Compound, Symmetry, Functional, Result, experiment
SrTa₂O₆, No. 62, PBEsol, a-axis length 11.039 Å; cell parameter along the b axis 7.623 Å; lattice parameter c 5.590 Å, "a = 11.013, b = 7.632, c = 5.621 Å (diffraction, on the paper's own axes)"
RbBiGeS₄, No. 14, BEEF-vdW, heat of formation -0.68 eV per atom, -
AlAs, -, revPBE+D3, a-axis length 5.635 Å, "a = 5.661 Å (zincblende, 298 K)"
rutile CrO₂, No. 136, rev-vdW-DF2, heat of formation -2.07 eV per atom, formation enthalpy = -140.9 kcal/mol (298 K)